Simulation summary

Formula & Symmetry & Case & Method & Remark & Volume per atom [Å3/atom] & experiment \\
\hline
B2 TaMo & - & +1.5% (111) biaxial strain & DFT (PBE) & - & 17.1 & - \\
carborundum (SiC) & I-4m2 & - & PBE+D3(BJ)-ATM & - & 10.5 & SiC (R3m): volume = 10.35 Å³/atom (diffraction) \\
Ga2SeTe2 & R-3m & - & DFT (LDA) & - & 24.1 & - \\
Si2GeO6 & C222 & - & PBEsol+D3(BJ) & - & 14.4 & - \\
CaPb5SnGeO2 & Amm2 & - & DFT (r2SCAN) & - & 24.9 & - \\
CdHgSTe & P3m1 & +2.4% uniaxial strain along [0001] & Stillinger-Weber (force field) & - & 29.2 & - \\
metallic silver (Ag) & - & - & WC & - & 16.7 & volume = 16.87 Å³/atom (diffraction) \\
Ag2As2SnS6 & P-3 & - & DFT (LDA) & doubtful: it relaxed to a cell whose proportions differ from the given one's by over 8% & 20.5 & - \\
Ba3Al3SiGe2 & R32 & +3% (0001) biaxial strain & PET-MAD-S 1.6 (machine-learned potential) & - & 29.2 & - \\
SnSiO4 & Cmmm & -0.8% (100) biaxial strain & DFT (LDA) & - & 9.6 & - \\
TiNbCo3Al3 & P-4m2 & - & DFT (PBEsol) & - & 13.2 & - \\
NbTaV2Si4 & Pmmm & - & DFT (PBEsol) & - & 14.1 & - \\
β-trisilicon tetranitride & - & -3% uniaxial deformation along [1-100] & DFT (r2SCAN) & - & 10.3 & unstrained Si3N4 (P63/m): volume = 10.40 Å³/atom (295 K, diffraction) \\
Y2Sc3N5 & R-3m & +0.5% (0001) biaxial strain & DFT (LDA) & - & 12.2 & - \\
CoPt2NiAl4 & Amm2 & +3% (001) biaxial strain & DFT (PBEsol) & - & 13.4 & - \\
BiAgO2 & R-3m & - & SevenNet-l3i5 (machine-learned potential) & - & 19.0 & - \\